Simulation summary

TASK gives RbMgAgTe2 (I-4m2) (remark: doubtful) a hole conductivity effective mass (directional harmonic mean) of 0.909 mₑ.

mTASK predicts that HfRhBi (F-43m) has a hole conductivity effective mass (directional harmonic mean) of 0.181 mₑ.

PBEsol gives the cadmium lead bromide CdPbBr6 (R-3) (remark: doubtful: the gap is so narrow that the bands may be inverted) a hole conductivity effective mass (directional harmonic mean) of 0.352 mₑ.

PBEsol gives the scandium indium aluminum nitride ScInAlN3 (P-3m1) a hole conductivity effective mass (directional harmonic mean) of 0.617 mₑ, a Hill shear modulus of 136.3 GPa, a Young's modulus E in the Hill approximation of 337.1 GPa, an elastic stiffness coefficient c11 of 407.6 GPa and an elastic stiffness coefficient c12 of 130.0 GPa.

mBJ predicts that Pb2Ca6NF (Fm-3m) has a hole conductivity effective mass (directional harmonic mean) of 0.112 mₑ.

r²SCAN predicts that Sr5Bi2O2 (P4/mmm) has a hole conductivity effective mass (directional harmonic mean) of 0.222 mₑ.

mBEEF predicts that ordered In0.25Al0.5Ga0.25Sb (I-4) has a hole conductivity effective mass (directional harmonic mean) of 0.131 mₑ and a ΔE_mix vs. I-42m InAl3Sb4 and I-42m InGa3Sb4 of 2.675 meV atom⁻¹.

PBEsol predicts that KRb3Sr4Bi4 (I4mm) (remark: doubtful) has a hole conductivity effective mass (directional harmonic mean) of 0.828 mₑ.

LDA gives the scandium copper gallium oxide ScCu2GaO4 (P-3m1) (remark: doubtful) a hole conductivity effective mass (directional harmonic mean) of 0.982 mₑ.

r²SCAN gives LaSeF (P-6m2) a hole conductivity effective mass (directional harmonic mean) of 0.570 mₑ, a Hill shear modulus of 43.14 GPa, a Young's modulus E in the Hill approximation of 110.9 GPa, an elastic stiffness coefficient c11 of 168.8 GPa and an elastic stiffness coefficient c12 of 88.47 GPa.

Experiment gives unstrained CoTiSb (half-Heusler C1b, F-43m) a hole mass of 1.9 m_e (single crystal, heavy holes, ARPES). PBEsol predicts that half-Heusler CoTiSb (F-43m) (+1.5% biaxial strain in the (001) plane) has a hole conductivity effective mass (directional harmonic mean) of 0.758 mₑ, an elastic strain energy of 6.775 meV atom⁻¹ and a ⟨σ∥⟩ (tension positive) of 4.517 GPa.

r²SCAN gives the calcium aluminum sulfide Ca3Al2S6 (R3) (remark: doubtful) a hole conductivity effective mass (directional harmonic mean) of 4.613 mₑ.

r²SCAN gives CsZnSb (P-6m2) a hole conductivity effective mass (directional harmonic mean) of 0.135 mₑ.

PBEsol+SOC predicts that Sn3S4Se2 (P3m1) has a hole conductivity effective mass (directional harmonic mean) of 0.490 mₑ.

r²SCAN gives ordered Mg0.5Cd0.5SiP2 (I-4) a hole conductivity effective mass (directional harmonic mean) of 0.368 mₑ.

rVV10 gives B4Se4ClF3 (Amm2) a hole conductivity effective mass (directional harmonic mean) of 0.764 mₑ, a maximum zone-centre phonon frequency ω_max of the modelled cell of 1292 cm⁻¹ and a ΔE_mix vs. Amm2 BSeF and Amm2 BSeCl of 6.178 meV atom⁻¹.

TASK predicts that the lithium zinc fluoride Li2ZnF4 (I4/mmm) has a hole conductivity effective mass (directional harmonic mean) of 1.266 mₑ.

r²SCAN predicts that the lithium niobium oxide LiNb3O8 (Cm) (remark: doubtful) has a hole conductivity effective mass (directional harmonic mean) of 4.189 mₑ.

PBEsol gives Ag2BeGeS4 (I-42m) a hole conductivity effective mass (directional harmonic mean) of 0.327 mₑ, a Hill shear modulus of 26.68 GPa, a Young's modulus E in the Hill approximation of 71.47 GPa, an elastic stiffness coefficient c11 of 87.19 GPa and an elastic stiffness coefficient c12 of 62.01 GPa.

LDA predicts that the rubidium calcium magnesium fluoride Rb2CaMgF6 (Fm-3m) (remark: doubtful) has a hole conductivity effective mass (directional harmonic mean) of 2.942 mₑ.

PBEsol predicts that the silver actinium lead selenide AgAcPb2Se4 (I4/mmm) has a hole conductivity effective mass (directional harmonic mean) of 0.102 mₑ, a Hill shear modulus of 22.34 GPa, a Young's modulus E in the Hill approximation of 59.16 GPa, an elastic stiffness coefficient c11 of 133.5 GPa and an elastic stiffness coefficient c12 of 18.01 GPa.

TASK predicts that HgSr2O2Cl2 (C2/m) (remark: doubtful) has a hole conductivity effective mass (directional harmonic mean) of 3.246 mₑ.

LDA gives the barium strontium magnesium sulfide Ba2SrMgS4 (Cmmm) (remark: doubtful) a hole conductivity effective mass (directional harmonic mean) of 0.575 mₑ.

r²SCAN gives Li3PO4 (P-3m1) (remark: doubtful) a hole conductivity effective mass (directional harmonic mean) of 3.242 mₑ.